r2SCAN+U run on InCoBa2O5 (#74) finished: E_form = -2.27 eV atom⁻¹
r²SCAN run on Cr2VSi (#225) finished: E_form = -0.35 eV atom⁻¹
r²SCAN run on Li2B4O7 (#31) finished: E_form = -2.51 eV atom⁻¹ [measured: Li2B4O7 (I41cd): formation enthalpy -3390 kJ/mol (298.15 K, National Bureau of Standards selected thermochemical value)]
PBE run on Mn2Hf (#227) finished: E_form = -0.23 eV atom⁻¹ [measured: Mn2Hf (P63/mmc): formation enthalpy -60.9 kJ/mol (powder, high-temperature direct synthesis calorimetry)]
r²SCAN run on Fe3Co2Ir3 (R-3m) finished: E_form = -0.11 eV atom⁻¹
r2SCAN+rVV10 run on HfTeO3F2 (#2) finished: E_form = -2.78 eV atom⁻¹
r²SCAN run on Ru3Ga2Al (P4/mmm) finished: E_form = -0.46 eV atom⁻¹
r²SCAN run on Fe3Mn3Si2P (#189) finished: E_form = -0.43 eV atom⁻¹
r²SCAN run on UFe2O6 (#12) finished: E_form = -2.34 eV atom⁻¹
PBEsol run on Ba2ZnWO6 (Fm-3m) finished: E_form = -2.54 eV atom⁻¹
r²SCAN run on Mn2CN2S (#187) finished: E_form = -0.53 eV atom⁻¹
r2SCAN+U+rVV10 run on MnAsO4·H2O (#15) finished: E_form = -1.51 eV atom⁻¹
r²SCAN run on LiBO2 (#36) finished: E_form = -2.54 eV atom⁻¹ [measured: LiBO2 (P21/c): formation enthalpy -246.7 kcal/mol (298 K)]
r2SCAN+U run on MoAgCs2F6 (#225) finished: E_form = -2.65 eV atom⁻¹
r2SCAN+D4 run on Si4H9Cl5 (#1) finished: E_form = -0.51 eV atom⁻¹
r²SCAN run on Cr4FeNaSe8 (#216) finished: E_form = -0.80 eV atom⁻¹
r2SCAN+rVV10 run on KPO2F2 (#62) finished: E_form = -2.74 eV atom⁻¹
r2SCAN+rVV10 run on Ca2Mn3O8 (C2/m) finished: E_form = -2.58 eV atom⁻¹
PBE run on Fe2CsP2 (#139) finished: E_form = -0.52 eV atom⁻¹
r²SCAN run on Pt5Mg3O12 (#65) finished: E_form = -1.33 eV atom⁻¹
r2SCAN+U run on Fe2NiO4 (#91) finished: E_form = -1.60 eV atom⁻¹ [measured: Fe2NiO4 (Fd-3m): formation enthalpy -1084 kJ/mol (298 K)]
HSE06 run on half-Heusler BiNiLu finished: E_form = -0.78 eV atom⁻¹
r²SCAN run on AlNi6Te2 (#107) finished: E_form = -0.26 eV atom⁻¹
PBEsol run on Zr3Hf3N (#157) finished: E_form = -0.57 eV atom⁻¹